DFT results

crystal; symmetry; case; functional; remark; result; measured
lithium palladium silicide LiPdSi; P6_3/mmc, hexagonal; (10-10) face; DFT (r2SCAN); -; work function 2.80 eV; -
ordered Mg0.8Cd0.2Se; P3m1, trigonal; -; DFT (r2SCAN); -; "shear modulus 17 GPa; Young's modulus 45 GPa"; -
BiAu3(NO2)4(NO3)16; P-1, triclinic; (1-11) face; r2SCAN+rVV10; -; surface energy 0.25 J/m2; -
LiGd5 intermetallic; Pmma, orthorhombic; -; DFT (r2SCAN); the magnetic order is undecided; "largest atomic moment 7.58 μB; magnetisation 0.00 T; size of the spin polarisation at Fermi level 0.00 %; lead of parallel spins over the best other order -3 meV per magnetic atom"; -
wurtzite InP; P63mc; Si on P's site; the study of a defect (r2SCAN, against HSE06's band edges); -; defect's formation energy in mid-gap, under the growth that favours it 0.98 eV; -
manganese zirconium oxide MnZr15O32; P1, triclinic; -; PBE0; -; volume 11.1 Å³/atom; -
manganese palladium germanide MnPdGe; P-62m, hexagonal; -; DFT (r2SCAN); -; "largest atomic moment 3.90 μB; magnetisation 0.92 T; size of the spin polarisation at Fermi level 1 %; lead of parallel spins over the best other order 9 meV per magnetic atom"; saturation moment per atom 1.167 μB (powder, 6 K, saturation magnetization)
LaGdAl4 intermetallic; F-43m, cubic; (211) face; DFT (r2SCAN); -; surface energy 1.27 J/m2; -